Q: What does DFT (PBE) give for Ge<sub>3</sub>Si<sub>3</sub>N<sub>8</sub> (Cc, No. 9) (+2% equibiaxial strain in (010)) (remark: doubtful)?
A: The m<sub>h</sub>* (harmonic average over directions) is 1.610 mₑ.

Q: What does DFT (PBE) give for a sheet of ZrPtSSe<sub>3</sub> (remark: doubtful)?
A: The VBM depth below vacuum is 5.4 eV.

Q: What does LAK give for Na2PtO6 (R-3) (remark: doubtful)?
A: The m<sub>h</sub>* (harmonic average over directions) is 2.401 mₑ.

Task: estimate the r2SCAN meta-GGA result for PtAs<sub>2</sub> (Pa-3, No. 205).
Answer: V/N 18 Å³ per atom
When PtAs2 (Pa-3) is measured, the volume is 17.70 Å³/atom (diffraction).

Task: estimate the RPBE result for Pb2ZrTiO6 (Amm2) (remark: doubtful).
Answer: electron effective mass m* 1.04 mₑ

Q: What does PET-OMAD-S (machine-learned potential) give for a sheet of Sn<sub>2</sub>SSe (uniaxial Δa/a<sub>0</sub> = +2.4%, with a the shortest lattice vector)?
A: The lowest Γ-point phonon frequency excluding acoustic modes (imaginary reported as negative) is -74.49 cm-1.

Task: estimate the PW91 result for Sr2PbSnO6 (P4/mmm).
Answer: V/N 15 Å³ per atom

Task: estimate the HSE06@PBE result for GeSiC<sub>2</sub> (I-42d, No. 122).
Answer: calculated band gap 2.4 eV

Task: estimate the DFT-LDA result for ZnSiN2 (R3m) (remark: doubtful).
Answer: electron effective mass m* 0.44 mₑ

Q: What does SCAN give for CaOsO<sub>2</sub>S (P4/mmm, No. 123)?
A: The electronic DOS in a window of about ±0.2 eV centered on the Fermi energy is 0.414 states/eV per atom.

Q: What does DFT (PBE) give for InGa<sub>6</sub>AlN<sub>8</sub> (P-42m, No. 111)?
A: The lattice parameter a is 4.593 Å, the unit cell dimension c is 9.169 Å, the ρ is 5.771 g/cm³, the average nearest-neighbor distance is 1.964 Å, the shortest N–neighbor distance in the first coordination shell is 1.909 Å and the d<sub>max</sub> from N to its first coordination shell is 2.134 Å.

Task: estimate the DFT (PBE) result for K2NiF4 (I4/mmm) (+4.5% shear strain between [100] and [001]).
Answer: magnetization M 0.0 μB/atom

Q: What does MACE-MPA-0 (machine-learned potential) give for NdOCl (Cmme, No. 67)?
A: The V/N is 19 Å³ per atom.
When NdOCl (P4/nmm) is measured, the volume is 18.25 Å³/atom (diffraction).

Task: estimate the LAK result for In<sub>2</sub>O<sub>2</sub>Te (I4/mmm, No. 139).
Answer: V/N 18 Å³ per atom

Q: What does r2SCAN meta-GGA give for KBaMnO<sub>3</sub> (Cmce, No. 64)?
A: The magnetization M is 0.7 μB/atom.

Q: What does DFT (PBEsol) give for CdZn<sub>3</sub> (Pmm2, No. 25) (+1.6% [010] uniaxial strain, lateral dimensions fixed) (remark: doubtful: it relaxed to a cell whose proportions differ from the given one's by over 8%)?
A: The electronic DOS in a window of about ±0.2 eV centered on the Fermi energy is 0.231 states/eV per atom, the mean carrier speed at the Fermi energy is 9.838 10⁵ m/s, the E<sub>strain</sub> is 1.237 meV atom⁻¹ and the uniaxial tensile stress (negative in compression) is 1.286 GPa.

Task: estimate the r2SCAN meta-GGA result for Ca<sub>3</sub>Fe<sub>2</sub>MnO<sub>8</sub> (P2<sub>1</sub>, No. 4).
Answer: magnetization M 0.0 μB/atom

Task: estimate the DFT (PBE) result for HfSiC<sub>2</sub> (P6<sub>3</sub>mc, No. 186) (+0.8% equibiaxial strain in (0001)).
Answer: lattice parameter a 3.341 Å, unit cell dimension c 11.16 Å, ρ 7.097 g/cm³, average nearest-neighbor distance 1.985 Å, shortest Si–neighbor distance in the first coordination shell 1.903 Å and d<sub>max</sub> from Si to its first coordination shell 2.013 Å

Q: What does DFT (PBE) give for GaAlNP (Pmc2<sub>1</sub>, No. 26)?
A: The m<sub>h</sub>* (harmonic average over directions) is 0.404 mₑ.

Task: estimate the DFT (PBE) result for HfZr<sub>3</sub>O<sub>8</sub> (Pm, No. 6) (+1.2% equibiaxial strain in (001)) (remark: doubtful).
Answer: electron effective mass m* 1.71 mₑ

Task: estimate the r2SCAN meta-GGA result for CaMoO3 (Pm-3m) (at 20 GPa).
Answer: lattice parameter a 3.823 Å, ρ 5.468 g/cm³, average nearest-neighbor distance 2.070 Å and ⟨d⟩ from the Ca site to its 12 NNs 2.703 Å
Experiment gives CaMoO3 (perovskite type, Pnma) at ambient pressure a density of 5.171 g/cm³ (X-ray cell volume).

Task: estimate the r2SCAN meta-GGA result for w-AlN (remark: without LO-TO splitting).
Answer: highest phonon wavenumber at q = 0 (without LO–TO splitting) 739 cm-1
Experiment gives AlN (F-43m) a highest zone-centre phonon of 646 cm⁻¹ (film, infrared spectroscopic ellipsometry).

Q: What does DFT (PBE) give for cubic perovskite SrNbO<sub>3</sub> (-2.25% equibiaxial strain in (001))?
A: The V/N is 13 Å³ per atom.
Measurements on unstrained SrNbO3 (Pnma) find a volume of 13.07 Å³/atom (diffraction).

Task: estimate the BLYP result for ZrNb<sub>2</sub>N<sub>3</sub> (Immm, No. 71) (+1.2% equibiaxial strain in (100)).
Answer: electronic DOS in a window of about ±0.2 eV centered on the Fermi energy 0.402 states/eV per atom, E<sub>strain</sub> 5.118 meV atom⁻¹ and direction-averaged in-plane stress σ<sub>ip</sub> (positive for tension) 5.745 GPa

Q: What does rSCAN give for a sheet of WMoSe<sub>4</sub>?
A: The calculated E<sub>g</sub> (direct) is 1.661 eV.

Task: estimate the RPBE result for PdAgCuBi (P3m1) (remark: doubtful).
Answer: mean carrier speed at the Fermi energy 7.783 10⁵ m/s

Q: What does r2SCAN meta-GGA give for TaNbW<sub>2</sub>S<sub>8</sub> (Pm, No. 6)?
A: The ρ is 6.679 g/cm³, the average nearest-neighbor distance is 2.392 Å, the lattice parameter a is 5.570 Å, the unit-cell parameter b is 3.275 Å, the unit cell dimension c is 12.24 Å and the conventional-cell β is 90.06 deg.

Task: estimate the DFT (PBEsol) result for Cu<sub>2</sub>AgF<sub>3</sub> (P-3m1, No. 164).
Answer: V/N 12 Å³ per atom

Task: estimate the SevenNet-l3i5 (machine-learned potential) result for Pt<sub>5</sub>SSe<sub>5</sub>Te<sub>4</sub> (P3m1, No. 156) (remark: doubtful: it includes the strain energy of another functional's geometry).
Answer: formation enthalpy -0.3 eV atom⁻¹

Task: estimate the MACE-MPA-0 (machine-learned potential) result for SnGe<sub>9</sub> (Imm2, No. 44) (-2% equibiaxial strain in (100)).
Answer: E<sub>strain</sub> 8.568 meV atom⁻¹ and direction-averaged in-plane stress σ<sub>ip</sub> (positive for tension) -2.864 GPa

Task: estimate the PW91 result for a sheet of Hf<sub>2</sub>VSe<sub>6</sub> (+1% in-plane biaxial strain).
Answer: calculated band gap 0.0 eV

Q: What does revPBE give for 6H-SiC (P63mc) (started as P63mc)?
A: The V/N is 11 Å³ per atom.
As measured, it has a volume of 10.36 Å³/atom (6-layer polytype, diffraction).